tetragonal KAgO (I4/mmm) was studied in r2SCAN+rVV10, where its theoretical density equals 4.21 g/cm3, its ΔE vs. competing phases equals -26 meV/atom and its E<sub>coh</sub> per atom equals 3.20 eV/atom. Experimentally, KAgO (tetragonal, I-4) has a density of 4.01 g/cm³ (directly measured density). the orthorhombic Zn<sub>2</sub>VO<sub>4</sub> (110) surface (Imma) was studied in DFT-r2SCAN, where its r2SCAN molecular adsorption energy of NH<sub>3</sub> equals -1.23 eV. Within r2SCAN+rVV10, Al2Te4O11 (P21/c) is found to have a theoretical density of 5.13 g/cm3, a ΔE vs. competing phases of 14 meV/atom and an E<sub>coh</sub> per atom of 4.65 eV/atom. Within DFT-r2SCAN, the cubic Fe<sub>7</sub>PtN<sub>2</sub> (100) surface (Fm-3m) is found to have an E<sub>ads</sub>(O) from r2SCAN of -1.334 eV. Within r2SCAN+rVV10, orthorhombic Cu<sub>8</sub>Si (Cmcm) (remark: 39% if the elements aren't told apart) is found to have an area fraction of the dominant facet family in the Wulff shape of 24 %. cubic Y<sub>4</sub>CoAl<sub>12</sub> (Im-3m) (spin-unpolarized) was studied in DFT-r2SCAN, where its shear modulus G equals 75.4 GPa and its elastic modulus (E) equals 176 GPa. Within HSE06+D3, β-Bi<sub>2</sub>Ti<sub>4</sub>O<sub>11</sub> is found to have a magnetic moment of 0.0 μB/atom. orthorhombic Ag<sub>2</sub>SnTe<sub>2</sub>S (Cmc2<sub>1</sub>) was studied in HSE06+D3, where its computed smallest valence-to-conduction band separation at the same k-point equals 0.80 eV, its computed band gap including spin-orbit coupling equals 0.64 eV, its theoretical density equals 6.01 g/cm3 and its ΔE vs. competing phases equals 103 meV/atom. Within r2SCAN+rVV10, the (101) surface of GdSbBr6 (C2) is found to have a surface energy γ of 0.2 J m⁻². Within the study of a defect in HSE06 (in r2SCAN's lattice), Sc on Ca's site in Ca3Ti2O7 (Cmc21) is found to have a HSE06 donor ionization energy of 0.04 eV and a HSE06 depth of the defect's deepest level from the nearer band edge of 0.04 eV. ZrCoSn (P-62m) was studied in DFT-r2SCAN, where its mean atomic volume equals 18 Å^3/atom. Measurements on it find a volume of 17.48 Å³/atom (diffraction). Within r2SCAN+rVV10, tetragonal HfVGa (I4/mmm) is found to have a formation energy from the elements of -0.4 eV/atom. Within DFT-r2SCAN, the huntite-type YGa<sub>3</sub>(BO<sub>3</sub>)<sub>4</sub> (10-11) surface is found to have a surface energy γ of 0.9 J m⁻². Within DFT-PBEsol, tetragonal LaRuSi<sub>3</sub> (I4mm) is found to have a computed band-gap energy of 0.0 eV. Experiment gives it a band gap of 0 eV (a metal, no gap). the monoclinic Tl<sub>2</sub>ZrO<sub>3</sub> (100) surface (P2<sub>1</sub>/m) was studied in r2SCAN+rVV10 (remark: about 0.3 eV more on a face of like energy), where its electron affinity at the semilocal level equals 3.27 eV and its ionisation potential from a semi-local functional equals 5.03 eV. rhombohedral Bi<sub>2</sub>SnTe<sub>4</sub> (R-3m) was studied in HSE06+D3, where its formation energy from the elements equals -0.3 eV/atom. As measured, it has a formation enthalpy of -170.5 kJ/mol (298 K, EMF). tetragonal PrScGe (I4/mmm) was studied in DFT-r2SCAN, where its theoretical density equals 5.66 g/cm3, its ΔE vs. competing phases equals -45 meV/atom and its electronic DOS g(E<sub>F</sub>) equals 0.49 per eV per atom. Within the study of a defect (r2SCAN+rVV10, against HSE06's band edges), a sulfur-on-germanium antisite (SGe) in trigonal Bi<sub>2</sub>Ge<sub>2</sub>S<sub>5</sub> (P-3m1) is found to have a defect formation energy (DFE) with E<sub>F</sub> at the center of the band gap, under defect-favoring growth conditions of 0.70 eV. Within DFT-r2SCAN, orthorhombic CaMgO<sub>2</sub> (Pnma) is found to have a formation energy from the elements of -3.0 eV/atom. Within DFT-r2SCAN, tetragonal YZrGa (I4/mmm) is found to have a mean atomic volume of 24 Å^3/atom. triclinic AuSeO<sub>3</sub> (P-1) was studied in DFT-HSE06, where its computed smallest valence-to-conduction band separation at the same k-point equals 2.91 eV, its computed band gap including spin-orbit coupling equals 2.47 eV, its theoretical density equals 5.59 g/cm3 and its ΔE vs. competing phases equals 3 meV/atom. Within r2SCAN+rVV10, a La5AuTe4(001) slab (I4/m, tetragonal) is found to have an adsorption energy of O from the exchange-correlation functional chosen for this run of -1.90 eV. Within DFT-r2SCAN, the cubic Mg<sub>6</sub>MnO<sub>8</sub> (311) surface (Fm-3m) (remark: may be polar) is found to have a surface energy γ of 2.1 J m⁻². cubic BaSrMgWO<sub>6</sub> (F-43m) was studied in DFT-PBEsol, where its magnetic moment equals 0.0 μB/atom.